Computed values

InPS4 (I-4); PBE0@PBE; theoretical Eg^dir: 4.265 eV; vs lab value: band gap 3.44 eV
orthorhombic NbInPb2O6 (Amm2, #38); DFT-LDA; theoretical Eg^dir: 2.852 eV
MgZnO2 (P-4m2), -3% biaxial strain in the (001) plane, other dimensions held; DFT (PBE); theoretical Eg^dir: 2.261 eV; vs lab value: MgZnO2 (alloy, P63mc): band gap 4.5 eV (film)
cubic ordered In0.75Ga0.25P (P-43m, #215), (111) in-plane biaxial strain of -1.2%; HSE06@PBE; theoretical Eg^dir: 1.403 eV; vs lab value: In0.75Ga0.25P (P63mc): band gap 1.6 eV (nanostructure, 10 K, photoluminescence assigned to band-to-band emission)
ZnSnO3 (C2/m), +3.6% uniaxial strain along [010]; PBE+D3; theoretical Eg^dir: 0.832 eV; vs lab value: unstrained ZnSnO3 (R-3): band gap 3.7 eV (powder, optical absorption)
rhombohedral ordered InTe0.5Se0.5 (R3m, #160), (0001) in-plane biaxial strain of -3%; PBE0@PBE; theoretical Eg^dir: 1.622 eV
trigonal ordered Mg0.5Cd0.5Se (P3m1, #156), keeping the MgZnSe2 lattice; PBEsol0; theoretical Eg^dir: 3.128 eV
tetragonal GeO2, (001) in-plane biaxial strain of -0.8%; HSE06@PBE; theoretical Eg^dir: 4.013 eV; vs lab value: unstrained GeO2 (rutile, P42/mnm): band gap 4.68 eV (10 K, optical absorption)
tetragonal TiHfPb2O6 (P4/mmm, #123); DFT (PBEsol); theoretical Eg^dir: 1.644 eV
TiSiC2 (P-4m2); LAK; theoretical Eg^dir: 1.080 eV
beta-TaNO (P21/c), +1.6% biaxial strain in the (010) plane, other dimensions held; HSE06@PBE; theoretical Eg^dir: 3.635 eV; vs lab value: unstrained TaNO (P21/c): smallest direct gap 2.67 eV (powder, optical)
hexagonal Sn2SrPbO6 (P-6m2, #187), under 6 GPa pressure; HSE06@PBE; theoretical Eg^dir: 4.309 eV